First-principles data

ruthenia (100) surface in C2/m, d_slab = 13.8 Å
functional: r2SCAN+rVV10
computed bandgap: 0.00 eV
measured: bulk RuO2 (P42/mnm): band gap 0 eV (a metal, no gap)

MgPbSe2 in R3m, (11-20) surface, 10.0 Å film
functional: r2SCAN+rVV10
computed bandgap: 2.04 eV

ordered Ta₀.₅Nb₀.₅W₃ in Pmmm
functional: HSE12s
computed bandgap: 0.00 eV

FeAsSe in P21/c
functional: SOGGA11-X
computed bandgap: 2.52 eV
measured: band gap 0.6 eV (Arrhenius slope of resistivity)